Calculated properties

Formula  Symmetry  System  Functional  Remark  Result  measured
O4 Sn1 Sr2  P42/ncm, tetragonal  phosphorus on the oxygen site (P(O)) (site 1 of 3), 1 in 16  DFT-r2SCAN  -  net spin moment of the cell 1 μB; largest spin moment on one atom 0.503 μB  -
Co1 Pt4 Zn1  P4/mmm, tetragonal  (1 1 0) face, 7.7 Å film  DFT-r2SCAN  -  work function 5.19 eV  -
Co2 Si1 Zn1  -  film, in (110) orientation,, about 11 Å thick (on the ordered crystal's own axes), with Ir for the outermost Co  DFT-HSE06  -  density of states within about 0.2 eV of the Fermi level 0.303 states/eV per atom  -
VGa2Al8  P-1  -  DFT-r2SCAN  -  density of states within about 0.4 eV of the Fermi level 0.393 states/eV per atom  -
As1 Ba1 In1  Pnma, orthorhombic  phosphorus on the arsenic site (P(As)), 12.5% P  r2SCAN+D3(BJ)-ATM  -  density of states within about 0.4 eV of the Fermi level 0.166 states/eV per atom  -
Ru4 Ta1 Ti3  P4/mmm, tetragonal  (1 1 0) face, 4.3 Å film  DFT-PBEsol  doubtful  density of states within about 0.2 eV of the Fermi level 0.692 states/eV per atom  -
Sr2LaMn2O7  I4mm  neutral O vacancy (site 2 of 5), 48-atom cell  DFT-HSE06  -  density of states within about 0.4 eV of the Fermi level 0.064 states/eV per atom; spin polarisation near the Fermi level 100 %; net spin moment of the cell 30 μB; largest spin moment on one atom 3.490 μB  -
U2Pt2In  P4/mbm  (100) surface, 11.5 Å film  DFT-PBEsol  not the ground state  mean distance to the nearest neighbour 2.820 Å; distance between the film's outermost nuclei 9.939 Å; shortest distance between two atoms 2.772 Å  -
wurtz-stannite Ag2CdSnS4  -  lithium on the silver site (Li(Ag)), 1 in 8  r2SCANh  -  calculated widest gap near the Fermi level 1.549 eV; calculated gap between filled and empty levels 1.549 eV  -
Ag1 Se1 Y2  Cmcm, orthorhombic  (0 0 1) face, 4.1 Å film  HISS  -  density of states within about 0.2 eV of the Fermi level 0.587 states/eV per atom  -
Ba3 Ni1 O9 Ru2  P-3m1, trigonal  cobalt on the ruthenium site (Co(Ru)), 1 in 4  DFT-PBEsol  not the ground state; doubtful: the moment doesn't fit the electron count, so bands are partly filled on this k-mesh  density of states within about 0.4 eV of the Fermi level 0.485 states/eV per atom; spin polarisation near the Fermi level -2.74 %; net spin moment of the cell 6.722 μB; largest spin moment on one atom 2.606 μB  -
YRuSi  P4/nmm  (100) surface, 6.2 Å film  DFT-PBEsol  -  work function 3.82 eV  -
ordered ZrTe0.25S1.75  Cm, monoclinic  -  DFT-r2SCAN  doubtful: it includes the strain energy of another functional's geometry  energy of mixing from ZrTe2 and ZrS2 in the P63mc structure 6.353 meV/atom  -
Br1 Nb4 Pt4 S15  P3m1, trigonal  -  rVV10  -  density of states within about 0.4 eV of the Fermi level 0.349 states/eV per atom  -
ZrTiGe2O8  P2  Pd substituting for Ge (site 1 of 2), 1 in 4  DFT-HSE06  doubtful: it includes the strain energy of another functional's geometry  substitution energy 4.50 eV  -
ordered PbS0.75Te0.25  Cm, monoclinic  neutral hydrogen at an interstitial site (H(i)), 32-atom cell, from the pure elements  PET-MAD-S 1.6 (machine-learned potential)  doubtful: it includes the strain energy of another functional's geometry  formation energy 1.00 eV  -
ScHfP2  I41/amd  (110) surface, 9.2 Å film  DFT-r2SCAN  -  surface energy 1.69 J/m2  -
ordered Ca3Ga0.5Al0.5  I4/mmm, tetragonal  (1 0 0) face, 10.5 Å film  vdW-DF3-opt1  doubtful: it includes the strain energy of another functional's geometry  surface energy 0.64 J/m2  -
Co4 Ni3  P63/m, hexagonal  (0001) face, 7.9 Å film  DFT-HSE06  -  calculated band gap 0.00 eV  -
Ba1 O3 Zr1  I4/mcm, tetragonal  gold on the zirconium site (Au(Zr)), 1 in 8  DFT-HSE06  -  calculated widest gap near the Fermi level 1.162 eV; calculated gap between filled and empty levels 0.000 eV  undoped Ba1 O3 Zr1 (perovskite, Pm-3m): band gap = 5.0 eV (powder, optical spectroscopy)
TiV2C2  Immm  (010) surface, 4.0 Å film  DFT-HSE06  -  density of states within about 0.2 eV of the Fermi level 0.324 states/eV per atom  -
Al1 Co4 W1  P-3m1, trigonal  (10-10) face, 4.0 Å film  r2SCAN+rVV10  -  density of states within about 0.2 eV of the Fermi level 0.853 states/eV per atom; spin polarisation near the Fermi level -30.57 %; largest spin moment on one atom 2.024 μB  -
Co7 Ge6 Ti4  Im-3m, cubic  aluminum on the cobalt site (Al(Co)) (6-fold site), 1 in 14  PET-OMat-S (machine-learned potential)  -  substitution energy 1.91 eV  -
Hf2 La2 O5 Se2  I4/mmm, tetragonal  -  N12  -  electron effective mass 0.88 m_e  -